* Sc2In2AlN5 (R3m), +1.2% biaxial strain in the (0001) plane: PBEsol cell volume per atom 11 Å3/atom
* Cu7Zn (P2/m, No. 10), [100] axis strained uniaxially by -1%: GFN1-xTB (tight binding) cell volume per atom 15 Å3/atom
* rock-salt vanadium nitride: GFN1-xTB (tight binding) cell volume per atom 8 Å3/atom; vs experiment: volume = 8.82 Å³/atom (293 K, diffraction)
* Ta3W3N4 (P4mm, No. 99), [110] axis strained uniaxially by +1%: PBEsol cell volume per atom 12 Å3/atom
* Ba2TiNbO6 (P4/mmm), -1% uniaxial strain along [100]: PBE cell volume per atom 14 Å3/atom
* ZrHfSiO6 (P222_1, No. 17), 0% unlike-species pairs, P2221 ordering: PBEsol cell volume per atom 21 Å3/atom
* tetragonal BiOBr (P4/nmm): SevenNet-l3i5+D3(BJ) (machine-learned potential) cell volume per atom 21 Å3/atom; vs experiment: volume = 20.64 Å³/atom (diffraction)
* TbNi4Si (Cmmm, No. 65), biaxial ε∥ = -1%, (001) plane: PET-OMat-S (machine-learned potential) cell volume per atom 13 Å3/atom
* VNbCN (R3m, No. 160): LDA cell volume per atom 10 Å3/atom
* TiPtSiGe (Pmn2_1, No. 31), [100] axis strained uniaxially by +3%: PBE cell volume per atom 16 Å3/atom
* AuInSTe (R3m, No. 160), at p = 3 GPa: PET-MAD-S 1.6 (machine-learned potential) cell volume per atom 26 Å3/atom
* Ta2NbAl6 (C222, No. 21): rSCAN cell volume per atom 17 Å3/atom